PW91 gives Si3CGe2 in P3m1 (-4.5% biaxial strain in the (0001) plane, other dimensions held) a near-Fermi-level density of states (DOS, window half-width ≈ 0.2 eV) of 0.221 states/eV per atom.

HSE06@PBE gives LaO3Y in C2/m a calculated minimum direct energy gap of 6.018 eV.

Experiment gives unstrained CaCuP (P63/mmc) a = 4.06, c = 7.811 Å (powder XRD). DFT-r2SCAN gives CaCuP in P6_3/mmc (under biaxial strain of +1.5% in the (0001) plane) an a of 4.074 Å, a cell parameter along the c axis of 7.819 Å, a theoretical density of 3.977 g/cc, an avg. NN distance rNN of 2.588 Å, a smallest first-neighbour distance of copper of 2.352 Å and a maximum first-shell bond length around copper of 2.352 Å.

DFT-PBEsol predicts that B2 RuAl in Pm-3m (-3% uniaxial strain along [001]) has a near-Fermi-level density of states (DOS, window half-width ≈ 0.2 eV) of 0.748 states/eV per atom, an average Fermi velocity of 5.794 10⁵ m/s, a strain energy of 9.675 meV per atom and an applied uniaxial stress (σ > 0 for tension) of -7.892 GPa.

SevenNet-l3i5 (machine-learned potential) gives C2Ge2PbSi3 in P3m1 (remark: doubtful: it includes the strain energy of another functional's geometry) a ΔEf of 0.19 eV/atom.

HSE06@PBE gives a nanosheet of Sb2Se2Te an ionization energy of 5.74 eV.

DFT-PBE gives Al5Nb in P6_322 a softest optical mode frequency at q = 0 (negative if unstable) of 119.3 cm⁻¹.

PET-OMat-S (machine-learned potential) predicts that Mo3N6Nb2Ti in P3m1 has a volume per atom of 10.4 A^3/atom.